Simulation summary

Q: What does PW91 give for ScSbGe2Te2 (P4mm, no. 99)?
A: The theoretical E_gap is 0.0 eV.

Q: What does PBE give for PbSnSSe (Pmm2, no. 25) (applied [010]–[100] shear of +3%)?
A: The strain-induced change in total energy is 1.280 meV per atom and the shearing stress is 0.485 GPa.

Q: What does HSE06 give for PbTiO2S (P4/mmm, no. 123) (under 2.5 GPa)?
A: The theoretical minimum direct band gap is 0.702 eV.

Q: What does HSE06@PBE give for MgZnO2 (Cm, no. 8)?
A: The theoretical E_gap is 3.6 eV.
As measured, MgZnO2 (alloy, P63mc) has a band gap of 4.5 eV (film).

Task: estimate the PBE result for hexagonal ZnS (ε_[1-100] = +3%, uniaxial).
Answer: volume 20 A^3/atom
In experiments on unstrained ZnS (P63mc), the volume is 19.81 Å³/atom (diffraction).

Task: estimate the PBEsol0 result for high-temperature clinoenstatite (MgSiO3) (C2/c) (+1% uniaxial strain along [001]).
Answer: theoretical E_gap 6.9 eV
When unstrained MgSiO3 (enstatite, Pbca) is measured, the band gap is 8.8 eV (300 K, normal-incidence specular reflectance).

Q: What does MACE-MPA-0 (machine-learned potential) give for CrFePtNi (Pmm2, no. 25) (-0.75% isotropic strain within the (100) plane)?
A: The strain-induced change in total energy is 1.488 meV per atom and the mean in-plane normal stress in the tension-positive convention is -2.492 GPa.

Q: What does PBE+D3(BJ) give for fluorite CaF2?
A: The formation energy is -4.0 eV atom⁻¹.
In experiments on CaF2 (Fm-3m), the formation enthalpy is -1214 kJ/mol (fluorite, 298 K).

Q: What does PBE give for Ga2TeS (Ima2, no. 46)?
A: The theoretical density is 4.676 g/cm3, the nearest-neighbor distance averaged over all atoms is 2.613 angstrom, the a is 6.331 angstrom, the lattice constant b is 7.633 angstrom, the unit cell dimension c is 8.791 angstrom and the average distance from the Ga site to its first coordination shell is 3.473 angstrom.

Q: What does PET-OMAD-S (machine-learned potential) give for L10 PdZn?
A: The K0 is 153 GPa.

Task: estimate the GFN1-xTB (tight binding) result for W2Mo2S7Se (Pm, no. 6) (-1.6% isotropic strain within the (001) plane) (remark: doubtful: it relaxed to a cell whose proportions differ from the given one's by over 8%).
Answer: harmonic mean of the directional hole effective masses 0.922 m₀, strain-induced change in total energy 5.943 meV per atom and mean in-plane normal stress in the tension-positive convention -3.497 GPa

Task: estimate the rigid-ion Morse (force field) result for SnSi2O6 (C222).
Answer: volume 17 A^3/atom

Task: estimate the r2SCAN result for Li2TiWO6 (P4/mmm).
Answer: theoretical density 5.003 g/cm3, nearest-neighbor distance averaged over all atoms 1.982 angstrom, a 3.834 angstrom, unit cell dimension c 7.712 angstrom and average distance from the Li site to its 4 nearest neighbors 2.295 angstrom

Q: What does SevenNet-l3i5 (machine-learned potential) give for Co2Ni3Si10 (R-3m, no. 166)?
A: The volume is 13 A^3/atom.

Task: estimate the PBE result for NiIn2 (I4/mmm).
Answer: theoretical density 8.132 g/cm3, nearest-neighbor distance averaged over all atoms 2.760 angstrom, a 3.146 angstrom, unit cell dimension c 11.90 angstrom and average distance from the Ni site to its 12 nearest neighbors 2.888 angstrom

Q: What does LDA give for NbP (P-6m2)?
A: The DOS near EF (about ±0.2 eV) is 0.320 states/eV per atom and the mean magnitude of the group velocity on the Fermi surface is 3.027 10⁵ m/s.